According to GGA-PBEsol, chalcostibite copper antimony disulfide in Pnma (-2.4% isotropic strain within the (001) plane) (remark: without LO-TO splitting) has a maximum zone-center phonon frequency (no LO-TO splitting) of 356 cm-1. In experiments on CuSbS2 (chalcostibite, Pnma), the highest zone-centre phonon is 335 cm⁻¹ (film, Raman).
According to SG4, Bi₂BeCs₄ in R-3m (remark: without LO-TO splitting) has a maximum zone-center phonon frequency (no LO-TO splitting) of 649 cm-1.
According to r2SCAN+rVV10+SOC, CdPd₅P in P4/mmm (in the Pd₅GaP lattice) has a mean density of states in a window of roughly ±0.2 eV centred on EF of 0.315 states/eV per atom.
According to GGA-PBEsol, PbCd₅Se₄Te₂ in P3m1 has a direction-averaged hole mass mh (harmonic mean) of 0.283 mₑ.
At the r²SCAN level, BiCs₄AsSb₄ in Fmm2 shows an E_form of -0.5 eV per atom.
According to vdW-DF-C09, lead sulfide in R3m has a lowest zone-center optical phonon frequency (negative if imaginary) of 35.00 cm-1.
At the DFT-LDA level, Al₂GaPAs₂ in I-4m2 (uniaxial strain ∥ [001]: +2%, transverse dimensions constant) shows a theoretical smallest direct gap of 1.325 eV.
According to TPSS, Co4HfV3 in Im-3m (remark: doubtful: it includes the strain energy of another functional's geometry) has a formation energy referenced to the Pm-3m phases of CoV and CoHf of 61.31 meV per atom.